DFT results

compound, space group, case, experimental value, method, remark, result
PdAuAl2, Fm-3m, -, -, RPA@r2SCAN, -, formation energy -0.57 eV/atom
InAl7P2As6, "Pm, #6", -, -, PET-OMAD-S (machine-learned potential), -, mean atomic volume 22.8 Å³/atom
C2N4O4S3, "C2/c, #15", -3% biaxial strain in the (001) plane, -, DD-r2SCANH, -, theoretical bandgap energy 3.87 eV
Mg5Se4Te, "I4/m, #87", -, -, GLLB-SC, -, harmonic mean of the directional hole effective masses 0.435 m_e
CdHfN2, "P3m1, #156", -, -, LDA, -, bulk modulus 195 GPa
LaTlInSbSe4, P2/m, -, -, r2SCAN, -, formation energy -0.96 eV/atom
NbSb, P213, -, -, HSE06, -, νH 0.270; vL (polycrystal) 5.400 km s⁻¹; vt (polycrystal) 3.030 km s⁻¹; θD from elastic constants 371.7 K
GaYB6N8, "Pmm2, #25", at 1 GPa, -, r2SCAN+rVV10, -, mean atomic volume 9.8 Å³/atom
AlSbSe, "Cm, #8", -, -, rev-vdW-DF2, -, theoretical bandgap energy 1.00 eV
Li2NiIn, "F-43m, #216", -, -, PBEsol, -, density of electronic states g(E) within roughly 0.2 eV on either side of the Fermi level 0.463 states/eV per atom; mean carrier speed at the Fermi energy 6.812 10⁵ m/s; shear modulus (VRH average) 29.56 GPa; VRH Young's modulus 76.93 GPa; elastic constant C11 82.70 GPa; elastic constant C12 55.40 GPa
magnesium pyrovanadate, "P-1, #2", -3% biaxial strain in the (001) plane, -, PBEsol, -, theoretical lowest direct bandgap 2.869 eV
CaAg6Ga2, "P4/mmm, #123", -, -, r2SCAN-L, -, mean atomic volume 19.2 Å³/atom
GeSn11, "P31m, #157", -, -, GFN1-xTB (tight binding), -, elastic constant C44 17.16 GPa; νH 0.350; calculated Vickers hardness (empirical relation) 2.992 GPa; vL (polycrystal) 3.873 km s⁻¹; vt (polycrystal) 1.858 km s⁻¹; θD from elastic constants 193.5 K
Li2O8IBr, "I-4m2, #119", -, -, HSE06, -, theoretical lowest direct bandgap 4.586 eV
BaTaNO2, Imma, -, -, HSE06, -, formation energy -2.50 eV/atom
Li8SnPbO8, "Amm2, #38", on the lattice of Li8SnGeO8, -, G0W0+BSE, -, binding energy of the first direct exciton 1.061 eV; E_opt (first bright exciton) 3.259 eV; index of refraction at 589 nm (excitons included) 1.914
Sc4Bi2PSe, "P4/mmm, #123", -, -, HISS, -, density of electronic states g(E) within roughly 0.2 eV on either side of the Fermi level 0.224 states/eV per atom; shear modulus (VRH average) 51.84 GPa; VRH Young's modulus 128.1 GPa; elastic constant C11 180.3 GPa; elastic constant C12 30.18 GPa; elastic constant C13 31.58 GPa
NaBeAs, "P4/nmm, #129", -, -, HSE06, -, formation energy -0.48 eV/atom
C2H7N3O2, "P-1, #2", at 2 GPa, -, HSE06+D3(BJ), -, theoretical bandgap energy 5.10 eV
SbNi2GaO6, "R3, #146", -, -, GW (G0W0 from r2SCAN), -, theoretical bandgap energy 2.62 eV
La2AgGa, Fm-3m, on the lattice of La2AgSi, -, r2SCAN, -, bulk modulus 62 GPa
L12 FePt3, Pm-3m, +0.8% uniaxial strain along [111], unstrained FePt3 (Pm-3m): volume = 14.42 Å³/atom (diffraction), mBEEF, not the ground state, mean atomic volume 14.2 Å³/atom
Sr3SnS, "Pm-3m, #221", -, -, r2SCAN, -, theoretical density 3.816 g/cm3; mean distance to the closest neighbouring atom 3.057 Å; lattice constant a 5.646 Å; average distance from the S site to its 6 nearest neighbors 2.823 Å
KCdCO3F, P-6m2, at 1.5 GPa, -, PBEsol, -, conduction-band effective mass 0.41 m_e